{"formula": "Mo", "sg": "Im-3m", "xc": "PET-OMAD-S (machine-learned potential)", "GH [GPa]": 92.32, "VRH Young's modulus [GPa]": 247.5, "elastic modulus C11 [GPa]": 425.0, "elastic modulus C12 [GPa]": 175.3, "elastic modulus C44 [GPa]": 75.31, "Poisson's ratio (Voigt–Reuss–Hill average)": 0.341, "observed": "shear modulus 119.64 GPa (polycrystal, 298 K), Young's modulus 320 GPa (bcc), C11 463.7 GPa (bcc, 298 K), C12 176 GPa (bcc, single crystal, 298 K), C44 110 GPa (single crystal, 293 K, ultrasonic), Poisson's ratio 0.293 (bcc, 298 K)"}
{"formula": "WMoN", "sg": "I41md", "xc": "GGA-PBEsol", "computed band gap Eg [eV]": 0.0}
{"formula": "antiperovskite Sc3InC", "sg": "Pm-3m", "xc": "PET-OMat-S (machine-learned potential)", "formation enthalpy [eV per atom]": -0.7}
{"formula": "palladium", "xc": "r²SCAN", "atomic volume [Å^3/atom]": 15, "observed": "volume 14.75 Å³/atom (diffraction)"}